First-principles data

MoMgRb4N4 (space group I222, No. 23); DFT (r2SCAN); volume: 20.9 Å³ per atom
PbCdCa (space group P-62m, No. 189); DFT (r2SCAN); net magnetization: 0.00 μ_B/atom
matlockite-type calcium hydride bromide; r²SCAN+rVV10; density ρ: 3.47 g/cm³; decomposition energy (negative if stable): -42 meV per atom; cohesive energy of the solid: 3.56 eV per atom [experiment: density = 3.41 g/cm³ (PbFCl type)]
NbI4Br (space group Pmmn, No. 59); hybrid DFT (HSE06); theoretical min. direct gap: 1.90 eV
zinc-blende beryllium polonide; DFT (r2SCAN); density ρ: 7.16 g/cm³; decomposition energy (negative if stable): -115 meV per atom; cohesive energy of the solid: 3.11 eV per atom [experiment: density = 7.3 g/cm³ (sphalerite)]
K2NiF4-type Ca2GeO4 (space group I4/mmm); DFT (r2SCAN); minimum directional electron effective mass: 0.401 mₑ; heaviest principal electron mass: 0.633 mₑ; m*_DOS,e: 0.456 mₑ; vertical energy gap from the conduction band edge to the next band up: 1.50 eV; minimum eigenvalue of the hole effective-mass tensor: 0.802 mₑ; hole effective mass in the heaviest direction: 2.326 mₑ
BiSr3O (space group Pm-3m, No. 221); DFT (PBE); density ρ: 5.73 g/cm³; decomposition energy (negative if stable): 115 meV per atom; cohesive energy of the solid: 3.57 eV per atom; total DOS at the Fermi energy: 0.57 per eV per atom
LuTlSe2 (space group R-3m, No. 166); r²SCAN+rVV10; CBM effective mass: 0.82 mₑ
AlInS3 (space group Cmc21, No. 36); G0W0 with spin-orbit coupling; theoretical bandgap energy: 3.37 eV
SnPO3F (space group Cc); DFT (PBEsol); volume: 18.3 Å³ per atom [experiment: SnPO3F (P21/c): volume = 14.88 Å³/atom (diffraction)]
cubic perovskite BaNbO3 (space group Pm-3m); DFT (r2SCAN); density ρ: 6.70 g/cm³; decomposition energy (negative if stable): -23 meV per atom; cohesive energy of the solid: 6.51 eV per atom
HfSn2S6 (space group P-31m); r²SCAN+rVV10; m*_DOS,e: 2.71 mₑ; minimum directional electron effective mass: 0.36 mₑ; heaviest principal electron mass: 2.96 mₑ; vertical energy gap from the conduction band edge to the next band up: 1.73 eV; m*_DOS,h: 2.16 mₑ; minimum eigenvalue of the hole effective-mass tensor: 0.36 mₑ
ScBr3(ClO2)2 (space group C2); DFT (r2SCAN); volume: 24.2 Å³ per atom
SnCdTeO6 (space group R3, No. 146); a calculation of effective masses (r²SCAN on HSE06's structure, without spin-orbit coupling); average hole effective mass: 8.34 mₑ; m*_DOS,e: 0.31 mₑ; minimum directional electron effective mass: 0.30 mₑ; heaviest principal electron mass: 0.34 mₑ; vertical energy gap from the conduction band edge to the next band up: 4.23 eV; m*_DOS,h: 19.72 mₑ
ZrV2H4 (space group I41/a); DFT (r2SCAN) (remark: the magnetic order is undecided); maximum local magnetic moment: 0.26 Bohr magnetons; magnetic polarization J: 0.00 T; Fermi-level spin polarization magnitude: 0.0 %; FM stabilisation energy against the most favourable competing order: 0.0 meV per magnetic atom
TaLiNF3 (space group P1, No. 1); r²SCAN+D4; density ρ: 5.55 g/cm³; decomposition energy (negative if stable): 190 meV per atom
Ir4Rh5Ti (space group P4/mmm, No. 123); DFT (r2SCAN); heat of formation: -0.31 eV per atom
ordered K0.5Na0.5H (space group R-3m, No. 166); the Bethe-Salpeter equation (on r²SCAN's bands); S_1 exciton binding energy (BSE): 1.106 eV; energy separation from S_1 to the first bright excitonic state: 0.000 meV; total oscillator strength of the lowest bright exciton: 11.23 per nm³; f_osc (first bright exciton, optimal polarization): 16.8 per nm³; singlet–triplet exchange splitting of the lowest exciton: 387.0 meV
Cd(HCO2)2 (space group Pnnm); DFT (r2SCAN); ε_inf: 2.66; wavenumber of the lowest optical phonon at the Γ point: -113 cm^-1; highest zone-centre phonon wavenumber with the longitudinal-optical (LO) correction: 3047 cm^-1
Y2BaSe4 (space group Pnma, No. 62); DFT (r2SCAN); ε_inf: 6.17
Pt4HgS5 (space group C2/c, No. 15); r²SCAN, of the electrons alone, at long wavelengths; birefringence magnitude: 0.596; n: 3.440
In5LuP6S24 (space group P-4, No. 81), treated as non-magnetic; r²SCAN+rVV10; heat of formation: -0.57 eV per atom
kappa-carbide AlCo3C; DFT (r2SCAN); heat of formation: -0.10 eV per atom
Dy2AlSi2 (space group Immm); DFT (r2SCAN) (remark: 4f levels left out); theoretical bandgap energy: 0.00 eV
Rh2Sb (space group Fm-3m, No. 225); DFT (r2SCAN); bulk resistivity at room temperature: 5.3 μΩ-cm
K2PdCl4 (potassium tetrachloropalladate(II)) (space group P4/mmm, No. 123); hybrid DFT (HSE06); theoretical bandgap energy: 3.14 eV [experiment: optical gap = 1.83 eV (single crystal, 8 K, optical absorption)]
AlSBr (space group Pnma); r²SCAN+rVV10; density ρ: 3.03 g/cm³; decomposition energy (negative if stable): -8 meV per atom; cohesive energy of the solid: 4.03 eV per atom
Ti2BiKO6 (space group C2/m, No. 12); hybrid DFT (HSE06); net magnetization: 0.00 μ_B/atom
USr3N4 (space group Fmm2, No. 42); DFT (r2SCAN); volume: 17.6 Å³ per atom
LaMgCd (space group P-6m2); linear response in r²SCAN; λ_ep (r2SCAN): 0.86
KBH4 (potassium borohydride) (space group P42/nmc, No. 137); r²SCAN+rVV10; net magnetization: 0.00 μ_B/atom
AgVO3 (silver metavanadate) (space group Pmc21, No. 26); DFT (r2SCAN); density ρ: 5.36 g/cm³; cohesive energy of the solid: 5.04 eV per atom [experiment: AgVO3 (orthorhombic): density = 5200 kg/m³]